* Pb2SnC2 (space group Imm2): rev-vdW-DF2 mean atomic volume 22 Å^3/atom
* Zn$_{3}$Be$_{2}$Se$_{3}$Te$_{2}$ (space group R3m), pressure: 1 GPa: MACE-MPA-0 (machine-learned potential) mean atomic volume 23 Å^3/atom
* C$_{16}$H$_{10}$HgN$_{4}$S$_{4}$ (space group C2), pressure: 3 GPa: r2SCAN+D3(BJ) mean atomic volume 11 Å^3/atom; vs measured: C16H10HgN4S4 (C2) at ambient pressure: volume 12.51 Å³/atom (105 K, diffraction)
* MgAu5P (space group P4/mmm): MS-B86bl mean atomic volume 17 Å^3/atom
* cubic BiAgCs$_{2}$Cl$_{6}$, under biaxial strain of -1.5% in the (001) plane: PBEsol mean atomic volume 30 Å^3/atom; vs measured: unstrained BiAgCs2Cl6 (Fm-3m): volume 31.43 Å³/atom (293 K, diffraction)
* Cd$_{2}$SiGeP$_{3}$As (space group P1): HSE06 mean atomic volume 23 Å^3/atom
* MnCa$_{2}$O$_{3}$ (space group Immm), ε_[010] = +2.4%, uniaxial: PBEsol mean atomic volume 13 Å^3/atom
* TeAsI (space group P2$_{1}$/m), under biaxial strain of +1.2% in the (100) plane: rev-vdW-DF2 mean atomic volume 33 Å^3/atom